Computed values

NiV2O6 (nickel vanadium oxide) (P21/c) was studied in r2SCAN+U, where its volume equals 10 Å³/atom. Experiment gives NiV2O6 (P-1) a volume of 10.88 Å³/atom (diffraction). V3PdSb3 (vanadium palladium antimonide) (P21/c) was studied in r2SCAN+rVV10, where its volume equals 19 Å³/atom. In3C2 (P21/m) was studied in r²SCAN, where its volume equals 20 Å³/atom. Within r²SCAN, Zn9Ti3V4N16 (P-4) is found to have a volume of 12 Å³/atom.